{"compound": "MgSrSe2", "space_group": "R-3m, #166", "method": "PET-OMat-S+D3(BJ) (machine-learned potential)", "remark": "without LO-TO splitting", "highest zone-center phonon [cm⁻¹]": 259}
{"compound": "A15 GaNb3", "space_group": "Pm-3n, #223", "method": "PBE", "volume [Å³ per atom]": 17.4, "experiment": "volume = 17.21 Å³/atom (diffraction)"}